Calculations on the Sn_As defect in Na3AlAs2 (space group Ibam, No. 72) (1 in 16) with hybrid DFT (HSE06) yield a calculated largest Eg near the Fermi energy of 0.553 eV, a calculated energy separation between the highest filled and lowest empty states of 0.518 eV, a net magnetic moment of the simulation cell (spin only) of 1 Bohr magnetons and a maximum site-projected spin moment of 0.248 Bohr magnetons.
Calculations on the Sn_Cu defect (site 2 of 2) in BaCu3O4 (space group Cmmm, No. 65) (1 in 12) with hybrid DFT (HSE06) (remark: doubtful) yield a calculated largest Eg near the Fermi energy of 2.134 eV, a calculated energy separation between the highest filled and lowest empty states of 2.134 eV, a net magnetic moment of the simulation cell (spin only) of 3 Bohr magnetons and a maximum site-projected spin moment of 0.657 Bohr magnetons.
Calculations on the Vac_Ge^× defect in Cs2GeI4 (space group I4/mmm, No. 139) (35-atom cell) with DD-RSH-CAM (remark: doubtful: the run may have ended in a false, metastable or unconverged electronic or spin state) yield a calculated largest Eg near the Fermi energy of 2.228 eV, a net magnetic moment of the simulation cell (spin only) of 2 Bohr magnetons and a maximum site-projected spin moment of 0.158 Bohr magnetons.
With hybrid DFT (HSE06), we obtain for the N_i^× defect in Mg3HfTi2N6 (space group C2/m, No. 12) (48-atom cell) a calculated largest Eg near the Fermi energy of 1.179 eV, a calculated energy separation between the highest filled and lowest empty states of 1.179 eV, a net magnetic moment of the simulation cell (spin only) of 1 Bohr magnetons and a maximum site-projected spin moment of 0.345 Bohr magnetons.
Calculations on MgCd5S2Te4 (space group P1, No. 1) with AK13 yield a calculated largest Eg near the Fermi energy of 1.834 eV and a calculated energy separation between the highest filled and lowest empty states of 1.834 eV.
Calculations on PbSnSSe (space group Pm, No. 6) with rVV10 yield a calculated largest Eg near the Fermi energy of 0.609 eV and a calculated energy separation between the highest filled and lowest empty states of 0.609 eV.
Calculations on In7GaTe4Se4 (space group Pm) with HSE06+D3(BJ) yield a calculated largest Eg near the Fermi energy of 0.763 eV, a calculated energy separation between the highest filled and lowest empty states of 0.763 eV, a Hill shear modulus of 17.26 GPa, a Young's modulus (Voigt–Reuss–Hill average) of 43.66 GPa and a Hill-averaged Poisson ratio of 0.265.
Calculations on the Co_In defect in indium gallium zinc oxide (space group R3m, No. 160) (1 in 4) with hybrid DFT (HSE06) yield a calculated largest Eg near the Fermi energy of 3.278 eV and a calculated energy separation between the highest filled and lowest empty states of 3.278 eV. Measurements on undoped InGaZnO4 (R-3m) find a band gap of 3.27 eV (powder, optical gap).
With DFT (r2SCAN), we obtain for a neutral O vacancy (2-fold site) in CaBi2ZrO6 (space group R3) (30-atom cell) a calculated largest Eg near the Fermi energy of 1.560 eV and a calculated energy separation between the highest filled and lowest empty states of 1.560 eV.
Calculations on La3NiInS7 (space group P6_3, No. 173) with HSEsol (remark: not the ground state) yield a calculated largest Eg near the Fermi energy of 2.568 eV, a calculated energy separation between the highest filled and lowest empty states of 2.568 eV and a maximum site-projected spin moment of 1.532 Bohr magnetons.
With evGW0@r2SCAN, we obtain for the Vac_Se^× defect in ordered CdS0.75Se0.25 (space group P-4m2, No. 115) (32-atom cell) a calculated largest Eg near the Fermi energy of 2.228 eV and a calculated energy separation between the highest filled and lowest empty states of 2.228 eV.
Calculations on the Y_Ba defect in barium zirconium oxide (space group I4/mcm, No. 140) (1 in 8) with DFT (LDA) yield a calculated largest Eg near the Fermi energy of 3.343 eV and a calculated energy separation between the highest filled and lowest empty states of 0.000 eV. In the lab, undoped BaZrO3 (cubic perovskite, Pm-3m) shows a band gap of 5.3 eV.
With HSE12, we obtain for vysotskite (palladium monosulfide) a calculated largest Eg near the Fermi energy of 1.203 eV and a calculated energy separation between the highest filled and lowest empty states of 1.203 eV. Experimentally, it has a band gap of 1.6 eV.
With TM, we obtain for a neutral Y vacancy in YInAl2N4 (space group I-4) (40-atom cell) a calculated largest Eg near the Fermi energy of 0.648 eV and a calculated energy separation between the highest filled and lowest empty states of 0.447 eV.
With PBEsol+D3, we obtain for the Vac_Al^× defect (next to 4 As) in ordered Ga0.25Al0.75P0.25As0.75 (space group P3m1, No. 156) (32-atom cell) a calculated largest Eg near the Fermi energy of 0.775 eV and a calculated energy separation between the highest filled and lowest empty states of 0.000 eV.
With ωB97X, we obtain for the Ag_Pt defect in platinous sulfide (space group P4_2/mmc, No. 131) (1 in 16) (remark: doubtful) a calculated largest Eg near the Fermi energy of 4.566 eV, a calculated energy separation between the highest filled and lowest empty states of 4.566 eV and a net magnetic moment of the simulation cell (spin only) of 0.999 Bohr magnetons. Experiment gives undoped PtS (tetragonal, B17, P42/mmc) an optical gap of 0.8 eV (polycrystal).